KF [Fm-3m], -1.5% biaxial strain in the (001) plane by PBEsol -> volume per atom 18.3 Å^3/atom; vs measured: unstrained KF (Fm-3m): volume 19.11 Å³/atom (diffraction)
layered LiCoO2 [R-3m], -1.5% biaxial strain in the (0001) plane by PET-OMAD-S (machine-learned potential) -> volume per atom 7.7 Å^3/atom; vs measured: unstrained LiCoO2 (R-3m): volume 8.04 Å³/atom (298 K, diffraction)
YGaN2 [P-4m2, #115], at 5 GPa by PET-MAD-S 1.6 (machine-learned potential) -> volume per atom 14.1 Å^3/atom
WTaCSi [Pmm2, #25] by PBEsol -> volume per atom 13.4 Å^3/atom